DFT results

Crystal	Symmetry	System	Theory	Computed band gap [eV]	measured
Cr₁₁Si₂₄Te	F222	-	r2SCANh	0.5	-
antiferrodistortive TiSrO₃	-	-	DFT-HSE06	3.4	band gap 3.22 eV (perovskite, single crystal, 8 K, photoluminescence)
AuP	Imma	-	DFT-HSE06	1.0	-
ScTa3O9	C2/c	-	DFT-HSE06	5.7	-
RhZn8Si7Sb16	I-4	-	HSEsol	0.0	-
YLa₃O₆	Ia3̄	-	r2SCAN+rVV10	3.4	-
W₈BiBa₇O₃₂	P1	-	B3LYP	1.9	-
Zr₆Sb₂N	C2/m	-	DFT-r2SCAN	0.0	-
VBi₇Ag₈F₃₂	I4/mmm	-	r2SCAN0	5.1	-
Ag2InBSe4	I-4	-	DFT-HSE06	1.6	-
chalcopyrite LiGaTe2	I-42d	-	DD-r2SCANH with spin-orbit coupling	2.6	band gap 2.31 eV (chalcopyrite)
Fe₂GdGe₂	I4/mmm	-	DFT-r2SCAN	0.0	-
LaCeNiPt	Amm2	-	DFT-r2SCAN	0.0	-
AsS2	C2	-	DFT-r2SCAN	2.0	-
Zn₂As₂O₇	C2/m	-	DFT-HSE06	4.2	-
wurtzite CdTe	P63mc	-	DD-RSH-CAM with spin-orbit coupling	1.7	CdTe (P63mc): band gap 1.47 eV (film, UV-Vis absorption)
Ba₂AsBr	R3̄m	-	DFT-HSE06	1.9	-
GaLa₃	Pm3̄m	-	DFT-PBEsol	0.0	band gap 0 eV (Cu3Au type, a metal, no gap)
olivine-type Mg₂GeS₄	-	-	DFT-HSE06	3.5	-
NaSnHPO₄F	P2₁/c	-	DFT-HSE06	4.5	-
TaAg₂KSe₄	Ama2	-	DFT-HSE06	2.4	-
Ca₂Ge₇O₁₆	P4̄b2	-	evGW0	6.3	optical gap 5.5 eV (powder, diffuse reflectance)
Ni₁₆P₃₂Se	R3	non-spin-polarized	DFT-r2SCAN	0.0	-
In₂C₃N₆	R3̄c	-	DD-r2SCANH with spin-orbit coupling	4.5	-
Sc₂GeS	R3̄m	-	DFT-HSE06	0.0	-
Magnéli phase Ti₇O₁₃	-	-	r2SCAN+U	0.5	-
PdFeSr₂O₆	R3̄	-	DFT-HSE06	0.0	-
CrYB₄	Pbam	-	DFT-HSE06	0.0	band gap 0.17 eV
InBa₃Se₄Cl	I4/mcm	-	r2SCAN+rVV10	2.8	-
Ag4Sn	P21/m	-	r2SCAN+rVV10	0.0	-
AgCd3InS5	P1	-	DFT-HSE06	1.8	-
Cs2CuNbSe4	Fddd	-	HSE06 with spin-orbit coupling	2.5	-